Simulation summary

macedonite (O3PbTi), (001) plane strained biaxially by -1% / SCAN / calculated minimum direct band gap: 2.974 eV
MgCdZnO3 in P3m1 / GGA-PBE / calculated minimum direct band gap: 0.588 eV
zinc-blende BP in F-43m / GW (G0W0 from LDA) / calculated minimum direct band gap: 4.313 eV; vs measured: BP (F-43m): smallest direct gap = 4.25 eV (film, photo- and electroreflectance)
Li2NbBiO6 in R-3, +0.8% biaxial strain in the (0001) plane / HSE06@PBE / calculated minimum direct band gap: 3.232 eV
InO7ScSi2 in C2, +3% [010] uniaxial strain / LDA / calculated minimum direct band gap: 3.469 eV
cubic AlLaO3 / RPBE / calculated minimum direct band gap: 3.693 eV; vs measured: AlLaO3 (perovskite, R-3c): band gap = 5.6 eV
potassium magnesium hydride K2MgH4 in I4/mmm, (001) plane strained biaxially by +3.6% / PBE0@PBE / calculated minimum direct band gap: 5.653 eV
defect chalcopyrite CdIn2Se4, (100) plane strained biaxially by +3.6% / PBE0 / calculated minimum direct band gap: 2.169 eV; vs measured: unstrained CdIn2Se4 (β, I-4): smallest direct gap = 1.49 eV (absorption edge)